Calculated properties

[DFT (PBE)] ordered Hf0.75Zr0.25O2 in P-4m2, uniaxial strain ∥ [100]: +0.5%: lattice constant c = 10.48 Å, density = 9.225 g/cm3, avg. NN distance rNN = 2.067 Å, minimum first-shell distance around Zr = 2.072 Å, longest Zr–neighbour distance in the first coordination sphere = 2.080 Å, average strain perpendicular to the loading direction = -0.171 %
[DFT (PBEsol)] anatase-type ZrO2 in I41/amd, -0.75% uniaxial strain along [001]: cell length a = 4.011 Å, lattice constant c = 10.58 Å, density = 4.809 g/cm3, avg. NN distance rNN = 2.068 Å, minimum first-shell distance around Zr = 2.068 Å, longest Zr–neighbour distance in the first coordination sphere = 2.140 Å; vs experiment: unstrained ZrO2 (phase not stated): density 6.1 g/cm³ (structural zirconia ceramic)
[rev-vdW-DF2] ordered Ga0.5Al0.5N in R-3m, same cell size and shape as ScAlN2: calculated VBM–CBM gap = 1.3 eV
[DFT (PBEsol)] ordered Cd0.5Zn0.5Ga2O4 in F-43m, under uniaxial strain of +2.4% in the [110] direction, other dimensions fixed: average electron effective mass = 0.20 mₑ
[r2SCAN meta-GGA] Pb5C3Ge2 in P3m1: cell volume per atom = 24 Å3/atom
[DFT (PBEsol)] ordered Ta0.5Nb0.5O2 in P21/c: formation energy per atom = -2.7 eV/atom
[DFT-LDA] Cd6S5Se in P3m1: density = 5.160 g/cm3, avg. NN distance rNN = 2.506 Å, cell length a = 4.108 Å, lattice constant c = 20.12 Å, mean distance between the cadmium site and the 4 closest atoms = 2.516 Å
[DFT (PBEsol)] Sn6PbSi3 in Cm, uniaxial strain ∥ [100]: -1.5%: near-Fermi-level density of states (DOS, window half-width ≈ 0.2 eV) = 0.043 states/eV per atom, strain energy = 1.696 meV/atom, longitudinal stress in uniaxial tension (+) or compression (−) = -1.210 GPa
[DFT (PBEsol)] ordered Ta0.4Nb0.6N in P-6m2, biaxially strained by -0.8% in the (0001) plane: cell length a = 2.907 Å, lattice constant c = 14.36 Å, density = 11.22 g/cm3, avg. NN distance rNN = 2.207 Å, minimum first-shell distance around Nb = 2.207 Å, longest Nb–neighbour distance in the first coordination sphere = 2.214 Å
[MACE-MPA-0+D3(BJ) (machine-learned potential)] ordered In0.875Al0.125N in Cm: min. optical phonon freq. at Γ (imag. as negative) = 82.89 1/cm
[HSE06@PBE] NaLaZr2O6 in Pmm2, at p = 3 GPa: calculated VBM–CBM gap = 5.4 eV
[DFT-LDA] ordered Si0.5Ge2.5P4 in Pm: formation energy per atom = 0.2 eV/atom
[MACE-MPA-0 (machine-learned potential)] ScBi2InO6 in R-3 (remark: without LO-TO splitting): ω_max(Γ) = 597 1/cm
[PET-OMAD-S (machine-learned potential)] ordered Ta0.5Nb0.5P in P4/mmm: min. optical phonon freq. at Γ (imag. as negative) = -189.4 1/cm
[r2SCAN meta-GGA] Nb3Pt3SnGeSi2 in Pm, same cell size and shape as Nb3Co3SnGeSi2: calculated VBM–CBM gap = 0.0 eV
[DFT (PBEsol)] ordered Mg0.5Zn0.5O in Cm: calculated VBM–CBM gap = 1.9 eV; vs experiment: Mg0.5Zn0.5O (alloy, P63mc): band gap 4.5 eV (film)
[r2SCAN meta-GGA] Sc2InYN4 in P2/m: calculated smallest valence-to-conduction band gap at the same k-point = 1.194 eV
[DFT (PBE)] Ag2CuAl9 in P4/mmm: near-Fermi-level density of states (DOS, window half-width ≈ 0.4 eV) = 0.370 states/eV per atom
[r2SCAN meta-GGA] VReTe4, nanosheet: mh* (harmonic average over directions) = 1.048 mₑ
[DFT (PBE)] PdGe (palladium monogermanide) in Pmma: near-Fermi-level density of states (DOS, window half-width ≈ 0.2 eV) = 0.359 states/eV per atom
[MS2] ZrTaGe2 in Pmmm (remark: doubtful: it includes the strain energy of another functional's geometry): formation energy per atom = -0.4 eV/atom
[SCAN] Al6AsSb5 in Cm: mh* (harmonic average over directions) = 0.206 mₑ
[PBE+D3(BJ)] WS2 (tungsten disulphide) in P-3m1: density = 7.962 g/cm3, avg. NN distance rNN = 2.420 Å, cell length a = 3.186 Å, lattice constant c = 5.883 Å, d_min(W–any atom) = 2.420 Å; vs experiment: WS2 (tungstenite, P63/mmc): density 7.75 g/cm³
[DFT (PBE)] ordered Sn0.5Ge0.5Te in P4/mmm, biaxially strained by +2% in the (001) plane: cell volume per atom = 31 Å3/atom
[MACE-MPA-0+D3(BJ) (machine-learned potential)] SbI3Cl8 in P-1, under uniaxial strain of +1% in the [100] direction, other dimensions fixed: strain energy = 0.177 meV/atom, longitudinal stress in uniaxial tension (+) or compression (−) = 0.167 GPa
[vdW-DF-cx] Ga2Se3 in P6122 (remark: doubtful: it includes the strain energy of another functional's geometry): formation energy per atom = -0.6 eV/atom; vs experiment: Ga2Se3 (cubic, F-43m): formation enthalpy -408.8 kJ/mol (298 K)
[GFN1-xTB (tight binding)] GaAl2As3 in I-4m2, biaxially strained by -2% in the (001) plane: strain energy = 4.724 meV/atom, mean biaxial stress (tension positive) = -1.738 GPa
[HSE06@PBE] MgCl2 in Cmcm: calculated VBM–CBM gap = 5.0 eV; vs experiment: MgCl2 (R-3m): band gap 9.2 eV
[MACE-MPA-0 (machine-learned potential)] ordered Sn0.5Ge0.5Se0.5Te0.5 in R3m: cell volume per atom = 29 Å3/atom
[rSCAN] ordered AlTe0.5Se0.5 in R3m (remark: doubtful: it includes the strain energy of another functional's geometry): formation energy per atom = -0.6 eV/atom
[r2SCAN meta-GGA] alpha-manganese(II) telluride in P63/mmc: calculated VBM–CBM gap = 0.7 eV; vs experiment: band gap 1.27 eV
[GFN1-xTB (tight binding)] ordered Si0.5Sn0.5 in I-4m2: cell volume per atom = 19 Å3/atom